yttrium orthoaluminate (space group #155), -1.2% uniaxial strain along [1-100]; WC (remark: doubtful); orientationally averaged effective hole mass (harmonic average) 1.655 m0
indium gallium aluminum phosphide (InGaAlP3) (space group #20); DFT (PBEsol); density 3.851 g cm⁻³; ⟨dNN⟩ 2.397 Å; lattice parameter a 5.584 Å; cell length b 16.84 Å; c 5.586 Å
In3P2Sb (space group #119); MACE-MPA-0 (machine-learned potential); Voigt–Reuss–Hill shear modulus 22.49 GPa; aggregate Young's modulus Y (VRH) 59.49 GPa; C11 90.44 GPa; C12 32.08 GPa; C13 45.85 GPa; C33 74.69 GPa
scandium molybdenum aluminum carbide (Sc2Mo4Al3C3) (space group #63), -1.6% biaxial strain in the (001) plane; DFT (PBE); DOS near EF (about ±0.4 eV) 0.558 states/eV per atom; ΔE vs. the undeformed cell 7.307 meV/atom; half-trace of the in-plane stress tensor (compression negative) -5.033 GPa
Li2AlPTe (space group #123); r2SCAN meta-GGA; average volume per atom 19.6 Å3/atom
Cd2Hg2SSeTe2 (space group #25); r2SCAN meta-GGA; density 6.571 g cm⁻³; ⟨dNN⟩ 2.672 Å; lattice parameter a 4.472 Å; cell length b 8.957 Å; c 6.260 Å; average distance from the Hg site to its 4 nearest neighbors 2.742 Å
barium strontium ruthenium oxide (BaSrRu2O6) (space group #38), +1.5% uniaxial strain along [100]; SevenNet-0 (machine-learned potential); ΔE vs. the undeformed cell 1.454 meV/atom; uniaxial stress σ (positive in tension) 2.314 GPa
intermetallic TaNbCo6 (space group #187); r2SCAN meta-GGA; DOS near EF (about ±0.2 eV) 0.839 states/eV per atom
PtCu3 (space group C2/m), -0.75% biaxial strain in the (100) plane; MEAM (force field); ΔE vs. the undeformed cell 1.246 meV/atom; half-trace of the in-plane stress tensor (compression negative) -2.129 GPa
cubic perovskite lanthanum aluminate; DFT (PBE); transverse sound velocity vt of the polycrystalline aggregate 4.489 km s⁻¹; Debye temperature (elastic) 664.0 K
LiSbTe2 (space group #5); DFT (PBEsol); ΔE relative to the P-3m1 configuration 21.53 meV/atom
Al3GaN4 (space group Pm-3m); DFT (PBE); calculated direct band gap 2.042 eV; vs measured: Al0.75Ga0.25N (alloy, wurtzite, P63mc): band gap = 5.25 eV (film, 300 K, deep-UV photoluminescence)
hafnium zirconium vanadium nitride (Hf2Zr2VN5) (space group #166); DFT (PBEsol); average volume per atom 11.0 Å3/atom
intermetallic Fe3Co2Ni (space group #65), +1.5% uniaxial strain along [100]; EAM (force field) (remark: doubtful: it relaxed to a cell whose proportions differ from the given one's by over 8%); average volume per atom 11.5 Å3/atom
sodium barium tantalum oxide (NaBa2Ta3O10) (space group #123); SevenNet-l3i5+D3(BJ) (machine-learned potential); lowest optical phonon frequency at Γ (imaginary shown as negative) -95.45 cm⁻¹
intermetallic TiMoRu3Ir3 (space group #99), on the lattice of TiMoRu3Ni3; DFT (PBEsol); DOS near EF (about ±0.2 eV) 0.694 states/eV per atom
In3PSb2 (space group #139), +1.6% uniaxial strain along [001]; DFT (PBE); avg. transverse strain εT -0.426 %
TiSiC2 (space group #160), +2% biaxial strain in the (0001) plane; r2SCAN meta-GGA (remark: without LO-TO splitting); top zone-centre optical mode 755 cm⁻¹
lanthanum yttrium lutetium oxide (LaYLu2O6) (space group #6); DFT (PBE); average volume per atom 14.2 Å3/atom
Cd2Sn2S3Te (space group #156), on the lattice of Cd2Zn2S3Te; DFT (PBEsol); DOS near EF (about ±0.2 eV) 0.415 states/eV per atom
Al4PAs3 (space group #38); DFT (PBE); bulk modulus B 71 GPa
tetragonal hafnium oxide; GW (G0W0@PBE); calculated energy band gap 6.17 eV; vs measured: HfO2 (monoclinic, P21/c): band gap = 5.7 eV
8H-silicon carbide, -1.5% uniaxial strain along [0001]; DFT (PBEsol); effective mass of electrons 0.38 m0; vs measured: unstrained SiC (alpha, wurtzite, P63mc): electron mass = 0.6 m_e (300 K)
tantalum tungsten carbide (TaWC2) (space group #156); DFT (PBE); DOS near EF (about ±0.2 eV) 0.591 states/eV per atom; mean Fermi speed 3.705 10⁵ m/s
hafnium niobium titanium silicide (HfNbTi2Si4) (space group #25); TPSS; calculated energy band gap 0.00 eV
ScPb2SbO6 (space group #123), +3.6% biaxial strain in the (100) plane, other dimensions held; r²SCAN+rVV10; orientationally averaged effective hole mass (harmonic average) 0.670 m0; ΔE vs. the undeformed cell 37.77 meV/atom; half-trace of the in-plane stress tensor (compression negative) 11.61 GPa
TaPbSe2 (space group P-6m2), -3% uniaxial strain along [11-20]; r2SCAN meta-GGA; calculated energy band gap 0.00 eV; vs measured: unstrained TaPbSe2 (P-6m2): band gap = 0 eV (a metal, no gap)
thallium bromide, nanosheet, +3.2% biaxial strain in its plane; HSE06@PBE; ionisation energy 6.34 eV
K3Cl2I (space group #187), at 2 GPa; r2SCAN meta-GGA; effective mass of electrons 0.43 m0
intermetallic Fe2SnPb (space group #187); MACE-MPA-0 (machine-learned potential); bulk modulus B 95 GPa
Lu2Ge2O5 (space group #164); r2SCAN meta-GGA; effective mass of electrons 0.44 m0
zirconium ruthenium silicide (ZrRuSi2) (space group #123); DFT (PBE); lowest optical phonon frequency at Γ (imaginary shown as negative) -101.2 cm⁻¹